First-principles data

CuInSe2 (P3m1)
functional: vdW-DF-cx
V/N: 25.2 Å3/atom
expt.: CuInSe2 (I-42d): volume = 24.26 Å³/atom (diffraction)

InPd (Pm$\bar{3}$m, cubic), +3% biaxial strain in the (001) plane
functional: LAK
V/N: 19.1 Å3/atom